Cs2PoBr2Cl4 (space group I4/mmm) | rMS-RPBEl | electron band mass 1.12 m_0
monoclinic wolframite-type WCuO4 (space group P2/c) | HISS (remark: not the ground state) | mean atomic volume 10.8 Å3/atom [expt.: WCuO4 (P-1): volume 11.02 Å³/atom (diffraction)]
HfSeTe (space group P3m1), +3.6% uniaxial strain along [11-20] | rVV10 | mean atomic volume 29.0 Å3/atom
V2MgO6 (space group C2/m), -3.6% uniaxial strain along [100], other dimensions held | GW (G0W0 from HSE06) (remark: doubtful: a label or description may not fit the structure that was computed) | computed lowest direct bandgap 5.408 eV